Computed values

CaSiTeO6 (space group P-6c2, no. 188), +4.5% uniaxial strain along [0001]
functional: r2SCAN
remark: without LO-TO splitting
ω_max(Γ): 823 cm^-1

YVO4 (space group I41/amd)
functional: PBEsol
remark: without LO-TO splitting
ω_max(Γ): 900 cm^-1
experiment: highest zone-centre phonon 891.1 cm⁻¹ (Raman)

GaAg2LaS4 (space group I-4, no. 82)
functional: HSE12s
remark: without LO-TO splitting
ω_max(Γ): 348 cm^-1

GaInCa2N2 (space group P4mm, no. 99), at 3 GPa
functional: PET-OMat-S (machine-learned potential)
remark: without LO-TO splitting
ω_max(Γ): 684 cm^-1

Zn2HgCd5Te8 (space group P3m1, no. 156)
functional: PET-OMAD-S (machine-learned potential)
remark: without LO-TO splitting
ω_max(Γ): 182 cm^-1

Cs4AuCuAs2 (space group C2/m)
functional: PBEsol
remark: without LO-TO splitting
ω_max(Γ): 267 cm^-1

SrCF (space group C2/m, no. 12)
functional: SOGGA11
remark: without LO-TO splitting
ω_max(Γ): 1914 cm^-1

hcp Ag (space group P63/mmc), -2% biaxial strain in the (11-20) plane
functional: EAM (force field)
remark: without LO-TO splitting
ω_max(Γ): 188 cm^-1

hexagonal Mn3Ge (space group P63/mmc)
functional: HSE06
remark: without LO-TO splitting
ω_max(Γ): 236 cm^-1

BeCdSe2 (space group Pmc21)
functional: PET-OMat-S (machine-learned potential)
remark: without LO-TO splitting
ω_max(Γ): 504 cm^-1

Rh2ZnSi2 (space group P4/mbm)
functional: SevenNet-0 (machine-learned potential)
remark: without LO-TO splitting
ω_max(Γ): 373 cm^-1

ScNbO4 (scandium orthoniobate) (space group C2/m, no. 12)
functional: PBEsol
remark: without LO-TO splitting
ω_max(Γ): 854 cm^-1

AgCuS4O10 (space group P-1, no. 2)
functional: r2SCAN+D3(BJ)
remark: doubtful: it relaxed to a cell whose proportions differ from the given one's by over 8%; without LO-TO splitting
ω_max(Γ): 1128 cm^-1

Al3NiCoIrZr3 (space group P-6, no. 174)
functional: PBEsol
remark: without LO-TO splitting
ω_max(Γ): 340 cm^-1

fergusonite yttrium orthotantalate (space group C2/c, no. 15), at 4.5 GPa
functional: PBEsol
remark: without LO-TO splitting
ω_max(Γ): 817 cm^-1
experiment: YTaO4 (C2/c) at ambient pressure: highest zone-centre phonon 825 cm⁻¹ (powder, Raman at room temperature)

ZnPt3CaSr (space group R3m, no. 160), at 20 GPa
functional: PET-OMAD-S (machine-learned potential)
remark: without LO-TO splitting
ω_max(Γ): 315 cm^-1

ZnAgCuSiSTe3 (space group P1, no. 1)
functional: r2SCAN
remark: without LO-TO splitting
ω_max(Γ): 425 cm^-1

chalcopyrite MgSiN2 (space group I-42d)
functional: PBEsol
remark: without LO-TO splitting
ω_max(Γ): 866 cm^-1
experiment: MgSiN2 (wurtzite-derived orthorhombic, Pna21): highest zone-centre phonon 1026 cm⁻¹ (powder, Raman)

In3Rh2 (space group P-3m1, no. 164), -2.4% uniaxial strain along [0001]
functional: PET-OMat-S (machine-learned potential)
remark: without LO-TO splitting
ω_max(Γ): 212 cm^-1

In2GaP3 (space group I-4m2), -2.25% biaxial strain in the (001) plane
functional: PBEsol
remark: without LO-TO splitting
ω_max(Γ): 354 cm^-1

BiFrCl6 (space group R-3, no. 148)
functional: PET-MAD-S 1.6 (machine-learned potential)
remark: without LO-TO splitting
ω_max(Γ): 294 cm^-1

Sn4SSeTe2 (space group R3m), +3.6% biaxial strain in the (11-20) plane
functional: PBEsol
remark: doubtful: the cells may differ in a second way, such as a distortion that only some of them made, so their differences needn't come from the stated change; without LO-TO splitting
ω_max(Γ): 189 cm^-1

beta-plumbic oxide, +1.5% biaxial strain in the (110) plane
functional: PET-MAD-S 1.6+D3(BJ) (machine-learned potential)
remark: without LO-TO splitting
ω_max(Γ): 626 cm^-1
experiment: unstrained PbO2 (P42/mnm): highest zone-centre phonon 653 cm⁻¹ (Raman)

BiCa2SbO6 (space group R-3, no. 148)
functional: HSE06
remark: without LO-TO splitting
ω_max(Γ): 692 cm^-1